Within GGA-PBEsol, LuCo4P2 [P42/mnm] (remark: without LO-TO splitting) is found to have a highest-frequency Γ mode without LO–TO splitting of 408 cm⁻¹.
In the lab, unstrained BaZrO3 (cubic perovskite, Pm-3m) shows a highest zone-centre phonon of 520 cm⁻¹ (ceramic, IR spectroscopy). Within rigid-ion Morse (force field), cubic barium zirconate (under biaxial strain of +1.2% in the (110) plane) (remark: without LO-TO splitting) is found to have a highest-frequency Γ mode without LO–TO splitting of 807 cm⁻¹.